Calculated properties

formula; symmetry; case; functional; remark; result; lab value
TaSiC₂; P-6m2, hexagonal; -; PBEsol; without LO-TO splitting; maximum zone-center phonon frequency (no LO-TO splitting) 783 1/cm; -
zinc-blende BP; -; under 5 GPa; PBEsol; -; theoretical energy gap 1.1 eV; BP (zinc blende, F-43m) at ambient pressure: band gap 2.0 eV
Ga₃NP₂; P3m1, trigonal; -; PBEsol; -; average volume per atom 17 Å³ per atom; -
stishovite (SiO₂); P4₂/mnm, tetragonal; +2% axial strain along [110] at fixed cross-section; GLLB-SC; -; theoretical energy gap 8.3 eV; unstrained SiO2 (P42/mnm): optical gap 8.75 eV (single crystal, 290 K, optical absorption threshold)